Simulation summary

Cu2ZnSiS2Te2 (space group Fmm2), Se substituting for S, 1 in 8 by DFT-r2SCAN -> unit-cell parameter a 7.884 angstrom, unit cell dimension b 8.073 angstrom, c-axis lattice parameter 11.19 angstrom, average bond length at the dopant site (4 nearest neighbors) 2.430 angstrom, lattice volume change on a per-atom basis 0.987 %
orthorhombic IrIn$_{3}$ (space group #62) by DFT-r2SCAN -> unit-cell parameter a 7.505 angstrom, unit cell dimension b 8.348 angstrom, c-axis lattice parameter 5.339 angstrom, theoretical density 10.66 g/cm3, mean nearest-neighbour distance 2.759 angstrom, smallest interatomic separation 2.758 angstrom; vs measured: a = 7.456, b = 8.314, c = 5.313 Å (single crystal, 295 K, single-crystal X-ray diffraction, on the paper's own axes)
rhombohedral Hf$_{4}$Cr$_{3}$C$_{2}$N$_{5}$ (space group #160) by DFT-PBEsol -> unit-cell parameter a 3.136 angstrom, c-axis lattice parameter 50.72 angstrom
monoclinic Cd$_{5}$B$_{3}$O$_{9}$Cl (space group #8) by DFT-PBEsol -> unit-cell parameter a 8.176 angstrom, unit cell dimension b 15.99 angstrom, c-axis lattice parameter 3.481 angstrom